First-principles data

## AgZn2InS4 [I-42m]
DFT-HSE06 results
calculated least direct gap: 2.18 eV
calculated band gap with spin-orbit coupling: 2.17 eV
density: 4.50 g/cm³
energy above competing phases: 17 meV/atom
measured: Ag0.5In0.5ZnS2 (alloy): optical gap = 1.95 eV (solid solution of ZnS and AgInS2)

## CuKO [No. 139]
r²SCAN+rVV10 results
depth of the self-trapped hole's level: 0.48 eV
hole self-trapping energy: 0.168 eV

## OsMo17N36 [Cm], (010) surface
DFT-r2SCAN results
work function: 4.47 eV

## Ca2B2O5 [P212121]
a learned potential, on slabs that it relaxed and DFT didn't results
mean surface energy of the equilibrium shape, from slabs that a learned potential relaxed and DFT didn't: 1.05 J/m²
share of the equilibrium shape on its main form of face, from slabs that a learned potential relaxed and DFT didn't: 17 %
flatness of the equilibrium shape, from slabs that a learned potential relaxed and DFT didn't: 1.69
elongation of the equilibrium shape, from slabs that a learned potential relaxed and DFT didn't: 1.269
sphericity of the equilibrium shape, from slabs that a learned potential relaxed and DFT didn't: 0.88

## As4Si2Sr3 [No. 15]
r²SCAN+rVV10 results
volume: 26.7 Å³/atom
measured: volume = 26.78 Å³/atom (diffraction)

## HgTe2Tl2 [No. 55]
r²SCANh results
net moment: 0.00 μB/atom

## N2ScTi2 [No. 166]
r²SCAN+rVV10 results
density: 4.71 g/cm³
cohesive energy: 6.49 eV/atom
states at Fermi level: 0.558 per eV per atom

## Zr4CN [Imma], (110) surface
DFT-r2SCAN results
adsorption energy of whole H2 in r2SCAN: -0.24 eV

## AgBr3Hg [No. 11], (20-1) face
r²SCAN+D4 results
remark: perhaps lowered by a distortion
surface energy: 0.21 J/m2

## CdCsNdTe3 [No. 63]
HSE06+D3 results
remark: 4f levels left out
calculated least direct gap: 2.11 eV
calculated band gap with spin-orbit coupling: 1.75 eV

## AuCaIn [No. 62]
r²SCAN+rVV10 results
elongation of the equilibrium shape: 1.01
flatness of the equilibrium shape: 1.13
share of the equilibrium shape on its main form of face: 23 %
mean surface energy of the equilibrium shape: 0.98 J/m²
formation energy of a 5 nm particle: -0.572 eV per atom
sphericity of the equilibrium shape: 0.96

## InPS4 [No. 82]
r²SCAN+rVV10 results
remark: no self-trapped carrier was found
hole self-trapping energy: 0.00 eV

## Mn3NiP2 [No. 26], (102) face
RPBE results
adsorption energy of whole N2 in RPBE: -0.20 eV

## V8GaC4 [P63/mmc]
DFT-PBEsol results
resistivity at 300 K of a square wire 8 nm wide: 44.3 μΩ cm

## C3Mo2Ta2 [No. 166]
DFT-r2SCAN results
energy of formation: -0.43 eV/atom

## double perovskite Ba2InO6Ta
DFT-HSE06 results
energy of formation: -2.77 eV/atom